Calculated properties

formula & space group & case & theory & remark & result & experimental value \\
\hline
Ge2AlTaO6 & - & Bi_{Ge} in a sheet, substituted fraction x = 1/6 & HSE06 & doubtful: it includes the strain energy of another functional's geometry & substitution energy E_sub 2.21 eV & - \\
Sc5PS4 (001) surface & No. 71 & t_film = 9.1 Å & HISS & doubtful: it includes the strain energy of another functional's geometry & surface energy γ 1.18 J/m2 & - \\
Cs4CrTe4 & No. 121 & - & PBEsol & - & maximum spin magnetic moment on a single atom 2.183 μB; orientationally averaged effective hole mass (harmonic average) 2.592 m₀; G_VRH 4.47 GPa; aggregate Young's modulus Y (VRH) 12.01 GPa; elastic constant C11 20.84 GPa; elastic constant C12 7.86 GPa & - \\
Mn2FeAs & F-43m & - & r2SCAN-L & doubtful & density of states within about 0.4 eV of the Fermi energy 0.638 states/eV per atom; spin polarization ratio near the Fermi energy 84.79 %; maximum spin magnetic moment on a single atom 2.721 μB & - \\
TaNbO5 & No. 5 & N_{O} (site 2 of 6), dopant: N, 10% & GW (G0W0 from r2SCAN) & - & calculated largest energy gap near the Fermi level 1.681 eV; calculated HOMO-LUMO gap 1.139 eV & - \\
SrRuFeGe2 (100) surface & No. 119 & t_film = 8.2 Å & PET-OMat-S (machine-learned potential) & - & surface energy γ 1.23 J/m2 & - \\
Mg4La2PdAu & No. 38 & neutral N_{i}, 32-atom supercell, elemental reference states & PBEsol & - & defect formation energy -1.43 eV & - \\
Cu2SiS3 (110) surface & No. 36 & t_film = 5.4 Å & HISS & - & calculated band gap 2.53 eV & bulk Cu2SiS3 (Cc): band gap 2.56 eV (powder) \\
Ba2TaRuO6 & P4/mmm & neutral H interstitial, 30-atom cell, from the pure elements & HSE06 & doubtful: it includes the strain energy of another functional's geometry & defect formation energy 0.22 eV & - \\
CrB-type ZrSi (100) surface & - & t_film = 11.2 Å & r2SCAN+D3(BJ)-ATM & - & surface energy γ 2.66 J/m2 & - \\
Ca3FeN3 (001) surface & No. 63 & t_film = 7.4 Å & HSE06 & - & net magnetic moment μ 0.43 μB/atom & - \\
A15 Ta3Sn & - & Cr_{Ta}, substituted fraction x = 1/24 & PBEsol & - & substitution energy E_sub 0.56 eV & - \\
Fe2Co2Ni (100) surface & No. 107 & t_film = 6.1 Å & PBEsol & - & average distance from each atom to its closest neighbor 2.380 Å; film thickness t from the outermost nuclear positions 4.902 Å; minimum atomic pair distance r_min 2.302 Å & - \\
LaGd2Al3F18 & No. 71 & - & HISS & - & CBM effective mass 0.64 m₀ & - \\
NbCo3C4 & Pm-3m & - & HSE06 & - & θD from elastic constants 743.2 K & - \\
HfRuCo4 & No. 216 & - & PBEsol+DMFT & - & largest paramagnetic-state d-shell local moment at long times 0.593 μB; max. d-shell μ_inst 1.565 μB; effective mass enhancement 1.788 & - \\
NiCuIn3 & No. 156 & neutral Vac_{In} (next to 3 Cu, 6 In and 2 Ni), 30-atom supercell, elemental reference states & PBEsol & - & defect formation energy 0.90 eV & - \\
Rb2SiF6 & Fm-3m & (110) surface, 8.9 Å film & CHGNet 0.3.0 (machine-learned potential) & - & surface energy γ 0.17 J/m2 & - \\
ScSbNi2O6 & No. 146 & vanadium atom occupying a nickel lattice site (site 2 of 2), substituted fraction x = 1/8 & HSE06 & - & calculated largest energy gap near the Fermi level 2.406 eV; calculated HOMO-LUMO gap 1.872 eV; net magnetic moment of the simulation cell (spin only) 1 μB; maximum spin magnetic moment on a single atom 2.544 μB & - \\
MgPdGa (010) surface & No. 62 & t_film = 4.2 Å & r2SCAN+SOC & doubtful: it includes the strain energy of another functional's geometry & surface energy γ 1.17 J/m2 & - \\
WNi2 (10-10) surface & No. 191 & t_film = 3.5 Å & BEEF-vdW & - & density of states within about 0.2 eV of the Fermi energy 1.311 states/eV per atom; spin polarization ratio near the Fermi energy -35.47 %; maximum spin magnetic moment on a single atom 0.625 μB & - \\
Fe4Pt3Ni & P4/mmm & - & SOGGA & - & density of states within about 0.2 eV of the Fermi energy 0.706 states/eV per atom; spin polarization ratio near the Fermi energy -44.56 %; maximum spin magnetic moment on a single atom 2.830 μB & - \\
In4PAs2Sb & No. 115 & Se_{P}, substituted fraction x = 1/4 & HSE06 & - & calculated HOMO-LUMO gap 0.000 eV & - \\
Fe2PtNi & I4/mmm & (100) surface, 5.5 Å film & PET-OMat-S (machine-learned potential) & - & surface energy γ 2.34 J/m2 & - \\